At the HSE06 level, trigonal PtSeTe in P3̄m1 shows a computed E_g of 0.0 eV.
At the PBEsol level, tetragonal Cu₄NiPt₅ in P4/mmm shows a computed E_g of 0.0 eV.
According to HSE06, tetragonal CuFePd₂ in I4/mmm (magnetic moments in a 90° spiral) has a computed E_g of 0.0 eV.
According to HSE06, Pb5Si10C in P3m1 has a computed E_g of 0.0 eV.
At the HSE06 level, monoclinic HfO₆PtSr₂ in C2/m (pressure: 5 GPa) shows a computed E_g of 3.6 eV.
According to optB88-vdW, hexagonal AgGaTi in P6₃/mmc ((0001) plane strained biaxially by +0.5%) has a computed E_g of 0.0 eV.
According to r2SCAN, tetragonal Cu₂MgS₄Sn in P4̄2m has a computed E_g of 0.4 eV. Experimentally, Cu2MgS4Sn (I-42m) has a band gap of 1.6 eV.
At the MN15-L level, trigonal Hg₂PbS₃ in P3̄m1 shows a computed E_g of 0.0 eV.
At the GW (G₀W₀@HSE06) level, Sb7O5F11 in C2 (at 7.5 GPa) shows a computed E_g of 5.7 eV.
At the HSE06+D3(BJ) level, trigonal GaSTeTl in P3m1 ((0001) plane strained biaxially by +2%) shows a computed E_g of 0.0 eV.
At the DD-r²SCANH level, orthorhombic C₆H₆O₇ in P2₁2₁2₁ shows a computed E_g of 9.1 eV.
According to r2SCAN, hexagonal AsHf₆MnP in P6̄ (collinear AFM, moments changing sign from one (0001) plane to the next) has a computed E_g of 0.0 eV.
According to HISS, 1T-Te₂Ti in P3̄m1 has a computed E_g of 0.0 eV. When Te2Ti (P-3m1) is measured, the band gap is 0 eV (metallic, no gap).
At the HSE06 level, rhombohedral F₆Li₂MoNa in R3̄ shows a computed E_g of 4.5 eV.
According to r2SCAN, monoclinic P₄PdSn₃ in Pc has a computed E_g of 0.0 eV.
At the DD-PBE0 level, trigonal Mg₂PbS₃ in P3m1 shows a computed E_g of 2.5 eV.